First-principles data

Compound & Space group & Functional & Cell volume per atom [Å^3/atom] & experimental value \\
\hline
Sn3TeO4Br2 & Amm2 & r2SCAN meta-GGA & 19.9 & - \\
Rh$_{5}$Mg$_{4}$Ge & P4/mmm & GGA-PBEsol & 14.4 & - \\
MoTi$_{2}$HfN$_{4}$ & P-3m1 & r2SCAN meta-GGA & 10.4 & - \\
chalcopyrite SnMgSb$_{2}$ & - & MACE-MPA-0 (machine-learned potential) & 35.2 & - \\
In3GaAlAsSb4 & Pm & r2SCAN meta-GGA & 31.5 & - \\
BaPdCl4 & Pbcn & GGA-PBEsol & 26.3 & volume = 27.02 Å³/atom (diffraction) \\
Pb$_{6}$YSr & Fm-3m & HSE06 hybrid DFT & 29.8 & - \\
Al$_{6}$AuSr & P4/mmm & HSEsol+SOC & 20.0 & - \\